formula & space group & case & experiment & method & remark & result \\
\hline
CrRb2F5 & P4/mmm & +1.5% equibiaxial strain in (001) & - & DFT (LDA) & - & net magnetization 0.00 μ_B/atom \\
Cu2NaAgSe2 & P-3m1 & - & - & DFT (r2SCAN) & - & V/N 18.8 Å3/atom \\
BeMgZn2S4 & P-42m & - & - & DFT (r2SCAN) & - & average high-frequency dielectric constant 4.879; zero-frequency electronic refractive index (directional average) 2.209; n_e − n_o 0.000 \\
ordered Hf0.5Zr0.5Al2 & F-43m & - & - & DFT-PBEsol & without LO-TO splitting & highest optical phonon frequency at Γ 490 cm-1 \\
Ag5CdHf6 & Cmm2 & - & - & r2SCAN+rVV10 & - & V/N 19.3 Å3/atom \\
ordered Cd0.25Zn0.75Se & R3m & +2.4% equibiaxial strain in (11-20) & - & DFT (r2SCAN) & - & lowest zone-center optical phonon frequency (negative if imaginary) 35.37 cm-1 \\
ordered Sr0.5Ca0.5SnO3 & Amm2 & - & - & rigid-ion Morse (force field) & - & arithmetic mean of the Voigt and Reuss shear moduli 75.14 GPa; polycrystalline Young's modulus (Hill) 190.8 GPa; ω_max(Γ) of the simulation cell 763.4 cm-1; CaSnO3–SrSnO3 mixing energy (Cmcm endmembers as reference) 8.270 meV per atom; polycrystalline Poisson's ratio ν (Hill average) 0.270; aggregate compressional wave velocity V_P 6.298 km s⁻¹ \\
calcite calcium carbonate & - & +0.75% equibiaxial strain in (10-10) & - & hybrid DFT (HSE06) & - & computed band gap 7.06 eV \\
Ga2Zn3 & P-3m1 & - & - & DFT (r2SCAN) & - & lowest zone-center optical phonon frequency (negative if imaginary) 67.43 cm-1 \\
Zn3Ag & I4/mmm & - & - & N12 & doubtful & Fermi-surface average of v_F 10.22 10⁵ m/s \\
MgSr3O & Pm-3m & - & - & DFT-PBEsol & - & incompressibility 34 GPa \\
Rb2MgI3Cl & Immm & - & - & DFT (r2SCAN) & - & static dielectric constant 9.1 \\
TiSiTaC3 & Imm2 & - & - & DFT-PBEsol & - & aggregate compressional wave velocity V_P 7.897 km s⁻¹; v_t (polycrystal) 4.614 km s⁻¹; Debye temperature from elastic constants 711.2 K \\
thortveitite-type lutetium pyrosilicate & - & - & optical gap = 7.15 eV (10 K, exciton peak in synchrotron VUV luminescence excitation) & DFT-PBEsol & - & computed band gap 4.65 eV \\
ZnRbP & P6_3/mmc & - & - & DFT-PBEsol & - & hole effective mass (harmonic mean over directions) 0.180 m_0; arithmetic mean of the Voigt and Reuss shear moduli 27.87 GPa; polycrystalline Young's modulus (Hill) 67.97 GPa; elastic constant C11 112.8 GPa; elastic constant C12 32.02 GPa \\
Fe2MnS4 & C2/m & - & - & DFT-PBEsol & doubtful: the cells may be in different spin or electronic states, so their differences needn't come from the stated change & ΔH_f -0.60 eV per atom \\